Formula & Space group & Case & Functional & Remark & Result & lab value \\
\hline
LaIrPdSb$_{2}$ & P4/nmm, no. 129 & -1.5% uniaxial strain along [001] & PET-OMAD-S (machine-learned potential) & - & volume 22.0 Å3/atom & - \\
Mn$_{2}$CN$_{2}$O$_{2}$ & C2/m, no. 12 & - & rev-vdW-DF2 & - & theoretical band gap E$_{g}$ 0.00 eV & - \\
HgZn$_{4}$S$_{2}$Se$_{3}$ & R3m, no. 160 & -2.4% biaxial strain in the (10-10) plane & GGA-PBEsol & - & elastic strain energy 9.249 meV per atom; average in-plane stress (σ$_{xx}$ + σ$_{yy}$)/2 (tensile > 0) -2.698 GPa & - \\
6H-SiC & P63mc & +2.25% shear strain between [1-100] and [11-20] & DFT-LDA & - & directionally averaged hole effective mass (harmonic mean) 0.699 mₑ; median energy of optical transitions 7.307 eV; elastic strain energy 3.145 meV per atom; shear stress σ$_{s}$ 4.381 GPa & unstrained SiC (6H, P63mc): hole mass = 1 m_e (single overall value) \\
Hf$_{2}$ScN & P6$_{3}$/mmc, no. 194 & - & rMS-RPBEl & - & N(E) within ~0.2 eV of E$_{F}$ 0.892 states/eV per atom & - \\
HFeOSe & Pm, no. 6 & -3% biaxial strain in the (010) plane & r²SCAN & - & a 5.735 Å; c 5.887 Å; crystal density 4.743 g/cc; average nearest-neighbor distance 1.616 Å; distance from iron to the closest atom in its first coordination shell 1.805 Å; strain perpendicular to the (010) plane 1.719 % & - \\
Ba$_{3}$Ni$_{2}$O$_{6}$ & I4/mmm, no. 139 & -1.6% biaxial strain in the (100) plane & r²SCAN & - & N(E) within ~0.4 eV of E$_{F}$ 0.514 states/eV per atom; spin polarization ratio near the Fermi energy 29.46 %; largest atomic spin magnetic moment 0.953 μB; elastic strain energy 4.231 meV per atom; average in-plane stress (σ$_{xx}$ + σ$_{yy}$)/2 (tensile > 0) -2.624 GPa & - \\
Li3AgLu4Se8 & P-3m1 & - & r²SCAN & - & electron effective mass 0.51 mₑ & - \\
SrAu4In2 & I4/mmm & - & HSE & - & volume 21.6 Å3/atom & - \\
Ba2CoZnO2S2 & P3m1 & - & GGA-PBEsol & doubtful: the gap is so narrow that the bands may be inverted & electron effective mass 5.82 mₑ & - \\
FeS$_{6}$F$_{2}$ & P-1, no. 2 & spins alternating (100) planes & r2SCAN+rVV10 & - & largest atomic spin magnetic moment 3.613 μB; total energy with respect to the ferromagnetically initialised solution -11.07 meV per Fe atom & - \\
ZnTl3AsSe4 & P1 & +0.5% biaxial strain in the (001) plane & HSE & - & theoretical min. direct gap 0.773 eV; elastic strain energy 0.216 meV per atom; average in-plane stress (σ$_{xx}$ + σ$_{yy}$)/2 (tensile > 0) 0.265 GPa & - \\
Mg2Cu & P-3m1 & - & WC & - & N(E) within ~0.2 eV of E$_{F}$ 0.364 states/eV per atom & - \\
Ga$_{4}$AlInN$_{6}$ & Cmmm, no. 65 & +1.6% uniaxial strain along [001], other dimensions held & evGW0@r2SCAN & - & theoretical band gap E$_{g}$ 1.23 eV & - \\
YPd$_{4}$Cu$_{2}$Si & R-3m, no. 166 & +0.75% biaxial strain in the (0001) plane & DFT-LDA & - & theoretical band gap E$_{g}$ 0.00 eV & - \\
La$_{4}$SnSbTe$_{2}$ & P2/m, no. 10 & - & HSE & - & formation enthalpy -1.58 eV atom⁻¹ & - \\
Mn$_{4}$FePtCo$_{4}$ & P4mm, no. 99 & - & MACE-MPA-0 (machine-learned potential) & without LO-TO splitting & ω$_{max}$(Γ) 239 cm⁻¹ & - \\
Ti$_{2}$Ta$_{5}$ & I4/mmm, no. 139 & -1.2% biaxial strain in the (100) plane & r²SCAN & - & N(E) within ~0.2 eV of E$_{F}$ 1.587 states/eV per atom; elastic strain energy 2.981 meV per atom; average in-plane stress (σ$_{xx}$ + σ$_{yy}$)/2 (tensile > 0) -2.301 GPa & - \\
ZrMo2O8 & C2/m & - & r²SCAN & - & directionally averaged hole effective mass (harmonic mean) 2.248 mₑ & - \\
In$_{2}$SbAs & P-4m2, no. 115 & +1% uniaxial strain along [110], other dimensions held & GGA-PBEsol & - & theoretical band gap E$_{g}$ 0.00 eV & InAs0.50Sb0.50 (alloy, zinc blende, F-43m): band gap = 0.11 eV (film, 5 K, magneto-infrared transmission) \\
Ga2STe2 & Imm2 & - & r2SCAN+D3(BJ) & doubtful: it includes the strain energy of another functional's geometry & formation enthalpy -0.53 eV atom⁻¹ & - \\
TaNbC$_{2}$ & P-6m2, no. 187 & - & GGA-PBEsol & doubtful & average v$_{F}$ 4.401 10⁵ m/s & - \\
TiVSn$_{2}$S$_{8}$ & P2/m, no. 10 & - & PBEsol+DMFT & - & maximum dynamically screened moment of a d shell in the paramagnetic state 0.892 μB; largest instantaneous d-electron local moment 1.871 μB; quasiparticle mass enhancement 1.730 & - \\
cubic K$_{2}$SnI$_{6}$ & - & - & PET-MAD-S 1.6 (machine-learned potential) & - & formation enthalpy -1.13 eV atom⁻¹ & - \\